First-principles data

Q: What does r2SCAN give for Vac$_{\mathrm{Pd}}^{0}$ (10-fold site) in BaPt$_4$Pd$_8$ (space group C2/m) (26-atom host supercell)?
A: The DOS near E$_F$ (about ±0.4 eV) is 1.157 states/eV per atom.

Q: What does HSE06 give for a neutral Cl vacancy in LuWO4Cl (space group P-1) (42-atom cell)?
A: The calculated largest energy gap near the Fermi level is 4.369 eV, the calculated highest occupied to lowest unoccupied eigenvalue gap is 0.064 eV, the net spin magnetization integrated over the cell is 1 Bohr magnetons and the maximum atom-resolved spin moment is 0.204 Bohr magnetons.

Q: What does HSE06 give for a neutral Ti vacancy in Cr2TiHf2N5 (space group R-3m) (40-atom cell)?
A: The maximum atom-resolved spin moment is 2.582 Bohr magnetons.

As measured, undoped MgGeO3 (Pbca) has an optical gap of 5.68 eV (polycrystal, 295 K, diffuse reflectance).
Task: estimate the r2SCAN+D3(BJ)-ATM result for Ti substituting for Mg in post-perovskite MgGeO3 (space group Cmcm) (1 in 6) (remark: doubtful: the moment doesn't fit the electron count, so bands are partly filled on this k-mesh).
Answer: calculated largest energy gap near the Fermi level 3.430 eV and calculated highest occupied to lowest unoccupied eigenvalue gap 0.000 eV

Q: What does PBEsol give for Ag$_2$HgSnS$_2$Se$_2$ (space group P1)?
A: The average volume per atom is 25.6 Å^3/atom.

Q: What does MACE-MPA-0 (machine-learned potential) give for KNaRu$_2$O$_6$ (space group C2/c) (remark: not the ground state; doubtful: it relaxed to a cell whose proportions differ from the given one's by over 8%)?
A: The bulk modulus is 32 GPa.

Task: estimate the HSE03 result for a (010)-oriented InGa$_2$BAs$_4$ surface (space group Cm) (t$_{film}$ = 5.9 Å).
Answer: ionization energy 5.31 eV

Task: estimate the SevenNet-0 (machine-learned potential) result for α-GaBr$_2$.
Answer: formation energy from the elements -0.90 eV atom⁻¹

Q: What does M06-SX give for TiN?
A: The DOS near E$_F$ (about ±0.4 eV) is 0.275 states/eV per atom.

As measured, undoped HfSiO4 (amorphous) has a band gap of 6.0 eV.
Task: estimate the DD-r2SCANH result for Au substituting for Hf in HfSiO4 (space group I41/amd) (1 in 8).
Answer: calculated largest energy gap near the Fermi level 4.529 eV, calculated highest occupied to lowest unoccupied eigenvalue gap 1.909 eV, net spin magnetization integrated over the cell 1 Bohr magnetons and maximum atom-resolved spin moment 0.402 Bohr magnetons

Task: estimate the optPBE-vdW result for a (100)-oriented CrB-type YGe surface (t$_{film}$ = 10.6 Å).
Answer: DOS near E$_F$ (about ±0.2 eV) 0.765 states/eV per atom

Q: What does PBEsol give for the (010) surface of In2GaAl2As5 (space group Imm2) (4.1 Å film)?
A: The ionization energy is 5.25 eV.